α-Zr (space group P63/mmc) / EAM (force field) / volume per atom 23 Å^3/atom [observed: volume = 23.28 Å³/atom (diffraction)]
ZnHf4InC2 (space group P-6m2), on the lattice of MgHf4InC2 / r²SCAN / mean distance to the closest neighbouring atom 2.504 angstrom / mean Zn-site bond distance (CN = 12) 3.206 angstrom
CdSn4Te5 (space group I4) / optB88-vdW (remark: doubtful: it includes the strain energy of another functional's geometry) / ΔHf -0.3 eV/atom
CsAuCdTe2 (space group Cmme) / HSE (remark: without LO-TO splitting) / maximum zone-center phonon frequency (no LO-TO splitting) 191 cm⁻¹
aluminium nitride (space group Fm-3m), (001) biaxial strain, ε = +0.5% / HSE / calculated E_gap 5.9 eV [observed: unstrained AlN (wurtzite, P63mc): band gap = 6.0 eV (300 K)]
Ni2AgZn (space group P4/mmm) / vdW-DF3-opt2 / volume per atom 13 Å^3/atom
cadmium carbodiimide (space group C2/m) / r²SCAN / bulk modulus 99 GPa
W2V2CN3 (space group Pm) / HSE (remark: doubtful: it includes the strain energy of another functional's geometry) / ΔHf -0.5 eV/atom
IrSnTe (space group P21/c), (001) biaxial strain, ε = -1.5% / PET-OMat-S (machine-learned potential) / strain energy 7.629 meV atom⁻¹ / mean in-plane stress (negative in compression) -3.707 GPa
HfSn2Se6 (space group R-3), +3.6% [11-20] uniaxial strain, lateral dimensions fixed / rVV10 / electronic DOS in a window of about ±0.2 eV centered on the Fermi energy 0.347 states/eV per atom / strain energy 8.525 meV atom⁻¹ / uniaxial stress σ (positive in tension) 2.684 GPa
La2PTe (space group P4/mmm) / r²SCAN / electronic DOS in a window of about ±0.2 eV centered on the Fermi energy 0.386 states/eV per atom / mean Fermi velocity ⟨vF⟩ 6.785 10⁵ m/s / polarization-averaged intraband plasma energy 4.062 eV / intraband plasma frequency ωp (E ∥ ab) 4.109 eV / c-axis unscreened plasma energy 3.966 eV / direction-averaged ρλ 21.46 10⁻¹⁶ Ω m²
Sc3InAlN5 (space group R3m) / r²SCAN (remark: without LO-TO splitting) / maximum zone-center phonon frequency (no LO-TO splitting) 701 cm⁻¹
L21 MnRu2Sn / r²SCAN+rVV10 (remark: not the ground state) / calculated E_gap 0.0 eV
Pd2In3 (space group P-3m1), +2.4% strain applied along the [0001] axis / GGA-PBEsol / minimum optical phonon frequency ω_min at the Γ point (imaginary modes negative) 91.83 cm⁻¹
Ca2YGa3 (space group P4/mmm) / GGA-PBEsol / bulk modulus 49 GPa
platinum disulphide (space group P63mc) / rVV10 / minimum optical phonon frequency ω_min at the Γ point (imaginary modes negative) 27.42 cm⁻¹